MnNbSi2 (P21) was studied in PBE, where its magnetic moment equals 0.33 μB per atom.
Fe5Co3PtNi (Amm2) (+1% biaxial strain in the (001) plane) was studied in PBE, where its magnetic moment equals 1.89 μB per atom.
Within AM05, Pt₃Co₃FeMn (Pmmm, #47) is found to have a magnetic moment of 1.15 μB per atom.
Within r2SCAN+D3(BJ), ReTaW₂S₈ (P6̄m2, #187) is found to have a magnetic moment of 0.05 μB per atom.
Within r2SCAN, Cr₂Tl₂Na₄O₇ (P2/c, #13) is found to have a magnetic moment of 0.27 μB per atom.
A sheet of RuCrCl6 was studied in r2SCAN, where its magnetic moment equals 0.50 μB per atom.
NiZn₂O₃ (P3̄m1, #164) was studied in r2SCAN, where its magnetic moment equals 0.00 μB per atom.
When FeNi (alloy, Fm-3m) is measured, the saturation moment per atom is 1.64 μB (magnetic induction). L10 FeNi (relaxed from Cmmm) was studied in LDA, where its magnetic moment equals 1.60 μB per atom.
GaMo₄Te₈ (F4̄3m, #216) was studied in PBEsol, where its magnetic moment equals 0.07 μB per atom.
Within r2SCAN, SbCrNbO6 (P321) is found to have a magnetic moment of 0.44 μB per atom.
Within HSE06+D3(BJ)-ATM, Nb2TiVO8 (Cm) is found to have a magnetic moment of 0.17 μB per atom.
CuFeSe2 (P-42m) (+3% biaxial strain in the (001) plane, other dimensions held) was studied in PBEsol, where its magnetic moment equals 0.00 μB per atom.